First-principles data

We ran r2SCAN on PbAlAtO6 (space group P312) and found that its volume per atom is 14 Å³/atom.

When CuPuCl6 (space group C2/m) is calculated with r2SCAN+U+rVV10, the volume per atom is 26 Å³/atom.

We ran r2SCAN on Ca5MnPb3 (space group P63/mcm) and found that its volume per atom is 29 Å³/atom.

When Ni5AuAl4 (space group No. 123) is calculated with r2SCAN, the volume per atom is 12 Å³/atom.

We ran r2SCAN on TiNi9As2 (space group P4/mmm) and found that its volume per atom is 11 Å³/atom.

When Sc5Ag4In (space group No. 123) is calculated with r2SCAN, the volume per atom is 20 Å³/atom.

When K2Mg2Nb4O13 (space group No. 12) is calculated with r2SCAN, the volume per atom is 14 Å³/atom.

When Hf3ZrRh4 (space group No. 166) is calculated with r2SCAN, the volume per atom is 17 Å³/atom.

When W4Mn (space group No. 87) is calculated with r2SCAN, the volume per atom is 15 Å³/atom.

When Mg14CrZn (space group Amm2) is calculated with r2SCAN, the volume per atom is 21 Å³/atom.

We ran r2SCAN on HfZr4N6 (space group No. 63) and found that its volume per atom is 12 Å³/atom.

When Li2SrNpF8 (space group No. 5) is calculated with r2SCAN+U, the volume per atom is 13 Å³/atom.

When FrGeAt3 (space group No. 160) is calculated with r2SCAN+rVV10, the volume per atom is 46 Å³/atom.

We ran r2SCAN on Sr3Au6Ge2Si (space group No. 164) and found that its volume per atom is 25 Å³/atom.

We ran r2SCAN+rVV10 on LaInAs (space group P4/nmm) and found that its volume per atom is 28 Å³/atom.

When YRhGe2 (space group No. 166) is calculated with r2SCAN, the volume per atom is 19 Å³/atom.

When YScPd4Zn2 (space group No. 166) is calculated with r2SCAN, the volume per atom is 17 Å³/atom.

We ran r2SCAN on Mn3AlC2 (space group No. 194) and found that its volume per atom is 10 Å³/atom.

When MgNbNi4 (space group F-43m) is calculated with r2SCAN, the volume per atom is 13 Å³/atom.

We ran r2SCAN on BaPd3Te2 (space group C2/m) and found that its volume per atom is 24 Å³/atom.

We ran r2SCAN on Na2RuH2F8 (space group C2/m) and found that its volume per atom is 11 Å³/atom.

We ran r2SCAN on Gd4CrOS6 (space group No. 9) and found that its volume per atom is 20 Å³/atom.

We ran r2SCAN on Mg2Ni5B2As (space group No. 127) and found that its volume per atom is 11 Å³/atom.

When RhSb2 (space group P21/c) is calculated with r2SCAN, the volume per atom is 22 Å³/atom. Experimentally, RhSb2 (P21/c) has a volume of 21.58 Å³/atom (diffraction).

When Sc2Pt9Bi (space group No. 123) is calculated with r2SCAN, the volume per atom is 16 Å³/atom.

When SrRh2InGe (space group P4/nmm) is calculated with r2SCAN, the volume per atom is 20 Å³/atom.

We ran r2SCAN on K3NaW2O8 (space group C2/c) and found that its volume per atom is 17 Å³/atom. Experimentally, it has a volume of 17.39 Å³/atom (293 K, diffraction).

We ran r2SCAN on CrGa2 (space group P4/mmm) and found that its volume per atom is 17 Å³/atom.

When Rb3NpO4 (space group No. 13) is calculated with r2SCAN, the volume per atom is 20 Å³/atom.

When C11H16N2O3 (space group No. 2) is calculated with r2SCAN+rVV10, the volume per atom is 8 Å³/atom.

When YHfNi2Al4 (space group No. 38) is calculated with r2SCAN, the volume per atom is 16 Å³/atom.

We ran r2SCAN+rVV10 on MgSbO2Cl (space group No. 11) and found that its volume per atom is 16 Å³/atom.